Q: What does hybrid DFT (HSE06) give for Rb3Bi in P63/mmc?
A: The magnetization M is 0.0 Bohr magnetons per atom.

Q: What does DD-RSH-CAM with spin-orbit coupling give for mercuric hexafluorosilicate in R-3?
A: The calculated energy by which the lowest direct gap exceeds the band gap with the DD-RSH-CAM functional is 0.23 eV.

Task: estimate the DFT (r2SCAN) result for strontium orthostannate in Cmce.
Answer: magnetization M 0.0 Bohr magnetons per atom

Q: What does DFT (r2SCAN) give for Pd2Sb in P63/mmc?
A: The integrated solar absorptance A_sol of an optically flat surface is 39 %, the localized surface plasmon resonance quality factor −ε_1/ε_2 at 800 nm is 0.44, the 800 nm reflectivity is 58 %, the visible light transmission (VLT) at 10 nm film thickness is 29 % and the difference in reflectivity between polarization directions at a wavelength of 800 nm is 21 points.

Task: estimate the DFT (r2SCAN) result for NdPaO4 in I41/amd.
Answer: average volume per atom 14 Å³/atom

Q: What does r2SCAN+rVV10 give for SrCa4 in P63/mmc (remark: the magnetic order is undecided)?
A: The μ_0M_s is 0.03 T.

Q: What does r2SCAN+rVV10 give for Li2ZnCl4 in Fd-3m?
A: The average volume per atom is 19 Å³/atom.
Experiment gives Li2ZnCl4 (Fd-3m) a volume of 19.77 Å³/atom (diffraction).

Task: estimate the DFT (r2SCAN) result for strontium hexafluorosilicate in R-3m.
Answer: constant-volume dP/dT at room temperature calculated with the r2SCAN functional 4.35 MPa/K

Q: What does a calculation of effective masses (r2SCAN on HSE06's structure, without spin-orbit coupling) give for Li5Al3Si2P2 in I-4m2?
A: The ⟨m_h*⟩ is 0.41 m0, the electron density-of-states effective mass is 0.36 m0, the electron effective mass in the lightest direction is 0.24 m0, the m*_e along the heaviest axis is 0.69 m0, the energy separation to the next conduction band at the CBM is 0.08 eV and the density of states effective mass of holes m_dh is 1.24 m0.

Q: What does r2SCAN+rVV10 give for NiSi3P4 in P-43m?
A: The D_calc is 3.22 g/cm³, the ΔE vs. competing phases is 17 meV per atom and the cohesive energy per atom is 4.48 eV per atom.

Q: What does r2SCAN+rVV10 give for K2MnTe2 in Ibam?
A: The D_calc is 3.64 g/cm³, the ΔE vs. competing phases is -37 meV per atom and the cohesive energy per atom is 3.14 eV per atom.

Task: estimate the r2SCAN+rVV10 result for GeBrF5 in C2/c.
Answer: average volume per atom 16 Å³/atom

Task: estimate the an independent-particle absorption spectrum (r2SCAN, shifted to HSE06's gap) result for Li2CuNbS4 in P-42m.
Answer: 589 nm birefringence 0.244, index of refraction at 589 nm 2.22 and calculated offset of the absorption edge above E_g 0.33 eV

Task: estimate the DFT (r2SCAN) result for dolomite-type MgSn(BO3)2.
Answer: effective mass of electrons 0.72 m0

Q: What does DFT (r2SCAN) give for Au3In in Pmmn?
A: The D_calc is 15.92 g/cm³, the ΔE vs. competing phases is -1 meV per atom, the cohesive energy per atom is 3.28 eV per atom and the electronic density of states at the Fermi level N(E_F) is 0.29 per eV per atom.

Q: What does DFT (r2SCAN) give for LuBr2F in Immm?
A: The average volume per atom is 29 Å³/atom.

Q: What does r2SCAN+D4 give for C4H5O2N3 in P1?
A: The D_calc is 1.62 g/cm³ and the ΔE vs. competing phases is 430 meV per atom.

Q: What does a calculation of effective masses (r2SCAN on HSE06's structure, without spin-orbit coupling) give for Li8SiO6 in Cm?
A: The smallest principal effective mass of holes is 3.97 m0, the hole effective mass in the heaviest direction is 20.38 m0, the vertical energy spacing from the valence band edge to the next band below is 0.20 eV, the minimum interband spacing to the next-higher band over near-edge electron states is 2.22 eV and the minimum splitting between the top two valence bands near the VBM is 0.00 eV.

Task: estimate the r2SCAN+rVV10 result for K2MgSnI6 in P312.
Answer: dn_avg/dP 82.06 10⁻³ per GPa, highest photoelastic stress coefficient 43.44 per TPa, maximum acousto-optical figure of merit n⁶p²/(ρv³) for longitudinal sound waves 314 10⁻¹⁵ s³/kg and max. Brillouin FOM (n⁷p²/ρv) 798.7 10⁻⁹ m² s/kg

Q: What does phonons at Γ and the response to a field (r2SCAN+rVV10) give for chalcopyrite zinc silicon nitride (temperature: 300, carriers: electrons, doping: 19)?
A: The static dielectric constant used in AMSET is 9.1 and the effective polar phonon frequency in energy units is 81 meV.

Task: estimate the r2SCAN+rVV10 result for Ba2SnI6 in P31m.
Answer: calculated minimum direct energy gap 3.20 eV

Q: What does r2SCAN+rVV10 give for CaBi2Br2 in R-3m?
A: The average volume per atom is 36 Å³/atom.

Task: estimate the hybrid DFT (HSE06) result for Sc(CN2)F in P4/mbm.
Answer: high-frequency dielectric constant 3.23, lowest zone-center optical phonon frequency 113 cm^-1 and wavenumber of the highest vibrational mode at the Brillouin zone center with TO–LO splitting 2190 cm^-1

Task: estimate the r2SCAN+rVV10 result for TlRhSe2 in R-3m.
Answer: average volume per atom 22 Å³/atom